Relaxed structures from a DFT study of F on O's site in ZrO2 (P21/c); threefold O site

They can include metastable forms, forms that only their symmetry keeps from distorting, and reference structures, such as a clean host or a free molecule. Many lattices were held, and may come from another functional.

A supercell with the defect (1 F, 47 O and 24 Zr atoms, charge +1), relaxed in HSE06:
72
Lattice="6.0068 -5.2037 -5.2576 6.0068 5.2037 -5.2576 9.4308 0 5.2269" pbc="T T T"
Zr 12.888 0.174 -9.06
O 11.452 1.348 -7.977
O 11.847 -1.311 -7.777
O 8.556 0.903 -7.092
F 13.728 0.908 -7.055
Zr 15.517 -0.278 -6.779
Zr 10.254 -0.223 -6.781
Zr 7.343 2.38 -6.369
Zr 7.331 -2.813 -6.349
O 9.055 -1.718 -6.054
O 14.209 -1.666 -6.063
O 9.046 3.51 -6.037
O 16.075 1.241 -5.398
O 10.898 1.279 -5.377
O 11.385 -1.26 -5.155
O 16.564 -1.282 -5.163
O 6.241 3.938 -5.153
O 6.238 -1.272 -5.13
O 8.088 1.727 -4.458
O 13.251 1.686 -4.516
O 8.087 -3.501 -4.43
Zr 9.809 -2.387 -4.164
Zr 14.97 -2.382 -4.173
Zr 9.784 2.815 -4.153
Zr 14.96 2.801 -4.185
Zr 6.905 0.222 -3.731
Zr 12.055 0.208 -3.744
Zr 17.22 0.217 -3.745
O 8.622 -0.882 -3.441
O 13.771 -0.903 -3.436
O 18.939 -0.887 -3.447
O 8.621 4.34 -3.39
O 10.477 -3.882 -2.754
O 10.488 1.328 -2.758
O 15.645 1.331 -2.777
O 5.339 1.356 -2.746
O 5.786 -1.304 -2.506
O 10.952 -1.346 -2.53
O 16.112 -1.338 -2.535
O 10.974 3.849 -2.524
O 12.812 -4.314 -1.866
O 12.832 0.882 -1.866
O 2.507 0.897 -1.831
O 7.674 0.896 -1.839
Zr 14.54 -0.224 -1.554
Zr 4.21 -0.187 -1.537
Zr 9.382 -0.221 -1.55
Zr 11.632 -2.812 -1.117
Zr 6.399 -2.715 -1.052
Zr 11.648 2.348 -1.116
Zr 6.49 2.396 -1.112
O 8.182 -1.745 -0.84
O 13.342 -1.711 -0.809
O 13.345 3.483 -0.824
O 15.21 1.264 -0.152
O 15.194 -3.953 -0.15
O 4.917 1.27 -0.124
O 10.061 1.256 -0.137
O 5.376 -1.269 0.108
O 10.507 -1.281 0.092
O 12.402 -3.498 0.772
O 7.251 1.72 0.771
O 12.396 1.694 0.771
Zr 14.102 -2.379 1.079
Zr 14.095 2.808 1.067
Zr 6.063 0.242 1.506
Zr 11.177 0.208 1.502
O 7.757 -0.9 1.791
O 12.894 -0.896 1.81
O 9.617 1.337 2.486
O 10.085 -1.342 2.715
Zr 8.514 -0.224 3.684
